Simulation summary

K<sub>2</sub>NaNpCl<sub>6</sub> [P2<sub>1</sub>/c] | HSE | theoretical least direct gap 3.82 eV
MgGaAlTe<sub>2</sub>Se<sub>2</sub> [C2] | HSE | theoretical least direct gap 2.50 eV | theoretical band gap with spin-orbit coupling 2.29 eV | theoretical least direct gap with spin-orbit coupling 2.34 eV
KNa<sub>3</sub>Ag<sub>2</sub>As<sub>2</sub> [Pm] | r²SCAN | theoretical least direct gap 1.29 eV
ZnSnWO<sub>6</sub> [P-31c] | HSE | theoretical least direct gap 4.01 eV | theoretical band gap with spin-orbit coupling 3.86 eV | theoretical least direct gap with spin-orbit coupling 3.99 eV
BaCrS<sub>2</sub> [P4/nmm] | GW (G0W0 from HSE06) | theoretical least direct gap 1.47 eV | theoretical band gap with spin-orbit coupling 1.41 eV | quasiparticle weight at valence top 0.76 | quasiparticle weight at conduction bottom 0.74
CaNiMnO(PO<sub>4</sub>)<sub>2</sub> [Pnma] | HSE | theoretical least direct gap 2.14 eV
Rb2NaBAs2 [C2/m] | HSE | theoretical least direct gap 2.23 eV | theoretical band gap with spin-orbit coupling 2.11 eV
half-Heusler TiCoSb [F-43m] | HSE | theoretical least direct gap 2.40 eV | theoretical band gap with spin-orbit coupling 1.39 eV | theoretical least direct gap with spin-orbit coupling 2.37 eV
PtO2 [R-3m] | HSE | theoretical least direct gap 3.62 eV | theoretical band gap with spin-orbit coupling 3.03 eV | theoretical least direct gap with spin-orbit coupling 3.62 eV [expt.: PtO2 (P-3m1): band gap 1.3 eV (film, optical)]
CoPSe [P2<sub>1</sub>/c] | HSE | theoretical least direct gap 1.53 eV | theoretical band gap with spin-orbit coupling 0.94 eV
C<sub>10</sub>H<sub>10</sub>Ag<sub>3</sub>N<sub>3</sub>O<sub>12</sub>S<sub>2</sub> [Pc] | HSE | theoretical least direct gap 4.04 eV | theoretical band gap with spin-orbit coupling 3.91 eV
LaSeF [Pnma] | r2SCAN+rVV10 | theoretical least direct gap 3.49 eV [expt.: LaSeF (P4/nmm): band gap 2.2 eV]
RbAg3ZrSe4 [P-43m] | r2SCAN+rVV10 | theoretical least direct gap 2.09 eV
β-HfB<sub>2</sub>O<sub>5</sub> | HSE | theoretical least direct gap 6.42 eV | theoretical band gap with spin-orbit coupling 6.27 eV | theoretical least direct gap with spin-orbit coupling 6.42 eV
Ac<sub>2</sub>H<sub>4</sub>Te [R-3m] | HSE | theoretical least direct gap 3.41 eV | theoretical band gap with spin-orbit coupling 2.93 eV | theoretical least direct gap with spin-orbit coupling 3.13 eV
CeMgCl<sub>6</sub> [C2/m] | HSE | theoretical least direct gap 2.80 eV | theoretical band gap with spin-orbit coupling 2.69 eV